Computed values

At the r2SCAN level, orthorhombic C3KY (space group Pmmn) shows an elastic shear modulus of 17 GPa and an elastic modulus of 47 GPa.
At the r2SCAN level, CsRb2YNb2O8 (space group P-3m1) shows an elastic shear modulus of 27 GPa and an elastic modulus of 68 GPa.
According to r2SCAN, cubic BeNi (space group Pm-3m) has an elastic shear modulus of 70 GPa and an elastic modulus of 188 GPa. In the lab, it shows a Young's modulus of 186 GPa.
According to LDA, orthorhombic Be2Ni2RuTm (space group Cmmm) has an elastic shear modulus of 87 GPa and an elastic modulus of 223 GPa.
At the r2SCAN level, KTaO3 (space group R-3) shows an elastic shear modulus of 37 GPa and an elastic modulus of 97 GPa. Measurements on KTaO3 (Pm-3m) find a shear modulus of 124 GPa and a Young's modulus of 316 GPa.
According to r2SCAN+rVV10, rhombohedral Ga7Hg4InO16 (space group R-3m) has an elastic shear modulus of 49 GPa and an elastic modulus of 136 GPa.
At the r2SCAN level, Zr2TaNb2Al15 (space group I4/mmm) shows an elastic shear modulus of 103 GPa and an elastic modulus of 242 GPa.
According to PBEsol, cubic CCo3Ga (space group Pm-3m) has an elastic shear modulus of 116 GPa and an elastic modulus of 303 GPa.
According to r2SCAN, AlC3Ta2Ti2 MAX phase has an elastic shear modulus of 152 GPa and an elastic modulus of 366 GPa.
According to r2SCAN, trigonal HfIn2Rh2Ru (space group P3m1) has an elastic shear modulus of 85 GPa and an elastic modulus of 222 GPa.
At the PBEsol level, In3Hf4O12 (space group R3) shows an elastic shear modulus of 68 GPa and an elastic modulus of 181 GPa.
According to r2SCAN, L12 AlTi3 (space group Pm-3m) has an elastic shear modulus of 68 GPa and an elastic modulus of 169 GPa. As measured, AlTi3 (P63/mmc) has a shear modulus of 59 GPa. As measured, AlTi3 (phase not stated) has a Young's modulus of 147.2 GPa (polycrystal, 298 K, powder metallurgy, single-phase, Ti-15.2Al, tensile test).